DFT results

orthorhombic CsMgPO4 [No. 62]; r²SCAN+U, scaled to measurement; r²SCAN+U emission energy E_em of Mn²⁺ 2.02 eV
Bi3NbO8 [P-1]; HSE; theoretical minimum direct energy gap 2.30 eV
(011) monoclinic Fe(NO3)2 surface [No. 14]; r²SCAN+U+rVV10; specific surface energy 0.40 J/m2
PbHfO3 [Pbam], compare: mixture; GGA-PBEsol; V_0 (PBEsol) 13.92 Å³ per atom; PBEsol formation energy -2.571 eV/atom; vs experiment: volume 14.12 Å³/atom (diffraction)